Formula & Space group & System & Theory & Result & measured \\
\hline
CuSc₂Ge₂ & C2/m & (010) surface, slab thickness = 8.1 Å & rev-vdW-DF2 & D(E) averaged from about 0.2 eV below to about 0.2 eV above EF 0.790 states/eV per atom & - \\
NiPtCo₂Fe₆ & P4mm & Al substitutional on Fe (next to 8 Fe), 16.7% Al doping & r2SCAN meta-GGA & D(E) averaged from about 0.4 eV below to about 0.4 eV above EF 0.600 states/eV per atom; spin polarization near EF -52.23 %; total magnetic moment per cell 18.14 Bohr magnetons; maximum site-projected spin moment 3.095 Bohr magnetons & - \\
Zn₂SrP₂ & P3̄m1 & - & r2SCAN meta-GGA & unit-cell parameter a 4.079 angstrom; lattice parameter c 7.106 angstrom & a = 4.1 Å (powder, Guinier X-ray diffraction) \\
Pb4Cd3S7 & Cm & neutral Cd vacancy (site 3 of 3), 42-atom cell & r2SCAN meta-GGA & average outward breathing displacement of the defect's nearest neighbours 0.176 angstrom; largest host-atom relaxation distance 0.202 angstrom & - \\
Hf3Zr3Ti2N8 & Cm & neutral Ti vacancy (site 2 of 2), 48-atom cell & DFT (PBEsol) & D(E) averaged from about 0.4 eV below to about 0.4 eV above EF 0.317 states/eV per atom & - \\
Zn₄SeTe₃ & P4̄3m & Al substitutional on Zn, 1/16 substitution & r2SCAN meta-GGA & calculated largest gap near EF 1.513 eV; calculated E_gap (HOMO-LUMO) 0.000 eV & - \\
WMoGeSi3 & Cmcm & (010) surface, 4.0 Å film & DFT (PBEsol) & work function φ 4.46 eV & - \\
CdMgSTe & R3m & (112̄0) surface, slab thickness = 6.5 Å & r2SCAN meta-GGA & valence band maximum below the vacuum level 5.75 eV & - \\